Calculated properties

Ti2AgCu (P4mm), +1.5% biaxial strain in the (001) plane, other dimensions held / DFT-PBEsol / DOS(E_F) 0.636 states/eV per atom / average v_F 3.599 10⁵ m/s
Pt₂SnS₆ (P-31m), +2% (0001) biaxial strain, out-of-plane dimension fixed / GW (G0W0 from PBE) / computed energy band gap 1.5 eV
Mg₆S₅Se (P3m1), under biaxial strain of -2% in the (10-10) plane / DFT-PBEsol / unit cell dimension c 19.25 Å / volumetric mass density 2.350 g/cm³ / average nearest-neighbor distance ⟨d_NN⟩ 2.437 Å / minimum first-shell coordination distance d_min of Se 2.509 Å / longest center-to-vertex distance in the Se coordination polyhedron 2.553 Å / strain component in the direction normal to (10-10) 2.179 %
molybdenum mononitride (P6₃/mmc), under biaxial strain of +0.8% in the (0001) plane / DFT-PBEsol / unit-cell parameter a 2.855 Å / unit cell dimension c 11.25 Å / volumetric mass density 9.200 g/cm³ / average nearest-neighbor distance ⟨d_NN⟩ 2.152 Å / minimum first-shell coordination distance d_min of N 2.138 Å / longest center-to-vertex distance in the N coordination polyhedron 2.195 Å; vs experiment: unstrained MoN (hexagonal): density = 9.2 g/cm³ (298 K)
Cd₂MgO₃ (P3m1) / DFT-PBEsol / cell volume per atom 15 A^3/atom
NaScZn4As4 (P2/m) / DFT-PBEsol / formation energy from the elements -0.5 eV atom⁻¹
6H-zinc sulfide, under biaxial strain of +0.8% in the (0001) plane / DFT-PBEsol / strain component in the direction normal to (0001) -0.519 %
VTi₄N₅ (R-3m), under biaxial strain of +0.75% in the (11-20) plane / GFN1-xTB (tight binding) / cell volume per atom 9 A^3/atom
ScAlO3, sheet / DFT-PBE (remark: doubtful) / EA 5.8 eV
LiCd₂Ge (F-43m) / PET-OMAD-S (machine-learned potential) / formation energy from the elements -0.1 eV atom⁻¹
Al₃Ga₃InAs₇ (Cm), in the InGa₃Al₃P₇ lattice / rSCAN / computed min. direct gap 1.606 eV
hexagonal lanthanum oxide, under biaxial strain of -1.6% in the (0001) plane / DFT-PBE / lowest Γ-point phonon frequency excluding acoustic modes (imaginary reported as negative) 98.60 cm^-1
Mn₇Hf₄Si₆ (Im-3m) / DFT-PBE / formation energy from the elements -0.5 eV atom⁻¹
ordered ZnSe₀.₅Te₀.₅ (C2/m) / rev-vdW-DF2 / cell volume per atom 24 A^3/atom
cubic rhenium trioxide / MACE-MPA-0 (machine-learned potential) / cell volume per atom 14 A^3/atom; vs experiment: volume = 13.02 Å³/atom (diffraction)
W2Mo2S3Te5 (Pm), +1.5% uniaxial strain along [100] / r2SCAN+D3(BJ) / electron band mass 0.64 m₀